DFT results

| crystal | space group | case | functional | remark | work function Φ [eV] | measured |
|---|---|---|---|---|---|---|
| body-centered cubic Au | - | (110) surface, 4.6 Å film | PBE+rVV10L | - | 5.43 | Au (fcc, Fm-3m): work function = 5.37 eV ((110) face) |
| Ba3Sr | Fm-3m | (110) surface, 10.3 Å film | PBE+D3(BJ) | - | 2.44 | - |
| In1 Li1 O1 | P4/mmm | (110) surface, 4.3 Å film | DFT (PBE) | - | 3.74 | - |
| TiSe | Pnma | (001) surface, 12.5 Å film | DFT (LDA) | - | 4.15 | - |
| Hf1 S1 Te1 | P3m1 | freestanding sheet, 2 layers | PBE+D3(BJ) | doubtful | 4.63 | - |
| WC-type NbN | P-6m2 | (11-20) surface, 14.8 Å film | DFT (r2SCAN) | - | 4.15 | NbN (phase not stated): work function = 3.92 eV |
| Hf1 Ni2 Si2 | I4/mmm | (100) surface, 5.6 Å film | PW91 | - | 4.64 | - |
| N1 Zr1 | P6₃/mmc | (10-10) surface, 5.5 Å film | DFT (PBE) | - | 3.29 | N1 Zr1 (Fm-3m): work function = 3.9 eV |
| Nb4TiN5 | I4/mmm | (110) surface, 8.8 Å film | DFT (PBE) | - | 3.07 | - |
| Ag2 Pd1 | C2/m | (100) surface, 9.2 Å film | DFT (PBE) | - | 4.59 | - |
| NiPdSi2 | Pmn21 | (100) surface, 10.2 Å film | DFT (PBEsol) | - | 4.77 | - |
| C1 N2 Nb2 W1 | Amm2 | (010) surface, 8.8 Å film | DFT (r2SCAN) | - | 4.26 | - |
| orthorhombic PtSi | Pnma | (001) surface, 12.0 Å film | DFT (PBE) | - | 4.70 | PtSi (Pnma): work function = 5.4 eV (approximate mid-value of reported values) |
| CoCuGeSi | Pmc21 | (010) surface, 17.2 Å film | DFT (PBEsol) | - | 4.08 | - |
| N1 Ta1 | P6₃/mmc | (10-10) surface, 10.1 Å film | DFT (LDA) | - | 4.82 | N1 Ta1 (phase not stated): work function = 4.3 eV (film, approximate, gate metal) |
| Cu1 Hf2 Pt1 | P4/mmm | (110) surface, 7.0 Å film | RPBE | - | 3.85 | - |
| O4 Ti1 V1 | Cmmm | (100) surface, 9.7 Å film | DFT (PBE) | - | 5.89 | - |
| Ag2 Pd1 Sn1 | Pmmn | (100) surface, 7.0 Å film | DFT (r2SCAN) | - | 4.54 | - |
| ordered Ta₀.₅Nb₀.₅As₂ | Cm | (010) surface, 8.4 Å film | DFT (PBEsol) | - | 4.59 | - |
| Al1 Mo1 Ru2 | Fm-3m | (110) surface, 4.3 Å film | DFT (PBE) | - | 4.78 | - |
| hcp Ru | - | (10-10) surface, 14.0 Å film | DFT (PBE) | - | 4.79 | work function = 4.6 eV (single crystal, (10-10) face, recommended from several methods) |
| Ac3 La1 | - | film with its surfaces parallel to the (111) planes, about 9 Å thick, with Sc for the outermost Ac | DFT (PBEsol) | - | 3.14 | - |
| Al1 Co1 | - | film with its surfaces parallel to the (110) planes, about 8 Å thick, with Ti for the outermost Al | DFT (PBE) | - | 4.62 | - |
| Bi1 La1 Sr1 | I4/mmm | (100) surface, 9.8 Å film | DFT (r2SCAN) | - | 2.77 | - |